{"formula": "VCrN", "sg": "P31m", "case": "1 + 1 superlattice", "xc": "DFT (PBEsol)", "heat of formation [eV/atom]": -0.82}
{"formula": "MgZnPb2Bi4", "sg": "P4/mmm", "case": "2 + 2 superlattice", "xc": "HSE06 hybrid DFT", "remark": "doubtful: it includes the strain energy of another functional's geometry", "heat of formation [eV/atom]": 0.07}
{"formula": "Cd2Hg2S2TeSe", "sg": "R3m", "case": "(2,2) superlattice", "xc": "MACE-MPA-0 (machine-learned potential)", "heat of formation [eV/atom]": -0.36}
{"formula": "PdZrHfAg", "sg": "P4mm", "xc": "RPA@r²SCAN", "heat of formation [eV/atom]": -0.41}
{"formula": "SrCaGe2N2", "sg": "P4mm", "case": "1 + 1 superlattice", "xc": "optB88-vdW", "heat of formation [eV/atom]": -0.77}
{"formula": "HgGeBiSb", "sg": "P-4", "case": "(2,2) superlattice", "xc": "DFT (PBEsol)", "heat of formation [eV/atom]": 0.15}
{"formula": "InHg2LiS4", "sg": "I-4", "xc": "DFT (PBEsol)", "heat of formation [eV/atom]": -0.59}
{"formula": "Hf2CTe", "sg": "R3m", "xc": "MACE-MPA-0 (machine-learned potential)", "heat of formation [eV/atom]": -0.87}
{"formula": "post-perovskite magnesium metagermanate", "sg": "Cmcm", "expt.": "MgGeO3 (phase not stated): formation enthalpy -1208.3 kJ/mol (298 K)", "xc": "MACE-MPA-0+D3(BJ) (machine-learned potential)", "heat of formation [eV/atom]": -2.26}
{"formula": "GaMgYLa", "sg": "P4mm", "xc": "r2SCAN meta-GGA", "heat of formation [eV/atom]": -0.40}
{"formula": "InAlRh2", "sg": "P-3m1", "case": "(3,3) superlattice", "xc": "DFT (PBEsol)", "heat of formation [eV/atom]": -0.71}
{"formula": "PdNiSi", "sg": "P4/nmm", "xc": "r2SCAN meta-GGA", "heat of formation [eV/atom]": -0.65}
{"formula": "Au3RhTiHf", "sg": "P4mm", "case": "(2,2) superlattice", "xc": "PET-OMat-S (machine-learned potential)", "heat of formation [eV/atom]": -0.60}
{"formula": "LuYSrH8", "sg": "Pmm2", "case": "(2,2) superlattice", "xc": "DFT (PBEsol)", "heat of formation [eV/atom]": -0.41}
{"formula": "NbHfSi2C4", "sg": "Pm", "case": "(1,1) superlattice", "xc": "DFT (PBEsol)", "heat of formation [eV/atom]": -0.01}
{"formula": "hübnerite (manganese tungstate)", "expt.": "formation enthalpy -1305 kJ/mol (monoclinic, 298 K)", "xc": "HSE06 hybrid DFT", "remark": "not the ground state", "heat of formation [eV/atom]": -2.16}
{"formula": "Sc2HfTiRu2Co2", "sg": "P4mm", "case": "1 + 1 superlattice", "xc": "r2SCAN meta-GGA", "heat of formation [eV/atom]": -0.59}
{"formula": "PdRhLaSbAs", "sg": "P4/nmm", "xc": "DFT (PBEsol)", "heat of formation [eV/atom]": -1.00}
{"formula": "lithium niobite (LiNbO2)", "xc": "RPA@r²SCAN", "heat of formation [eV/atom]": -2.57}
{"formula": "InHS", "sg": "P-1", "xc": "RPA@r²SCAN", "heat of formation [eV/atom]": -0.47}
{"formula": "CuAgCd10", "sg": "P4/mmm", "case": "1 + 1 superlattice", "xc": "PET-OMat-S (machine-learned potential)", "heat of formation [eV/atom]": 0.01}
{"formula": "germanium arsenide", "sg": "I4mm", "xc": "RPA@r²SCAN", "heat of formation [eV/atom]": 0.11}
{"formula": "Cu5Sn", "sg": "R32", "xc": "SevenNet-0 (machine-learned potential)", "heat of formation [eV/atom]": 0.04}
{"formula": "IrGe", "sg": "Pnma", "expt.": "formation enthalpy -66.21 kJ/mol (direct synthesis calorimetry)", "xc": "r2SCAN meta-GGA", "heat of formation [eV/atom]": -0.35}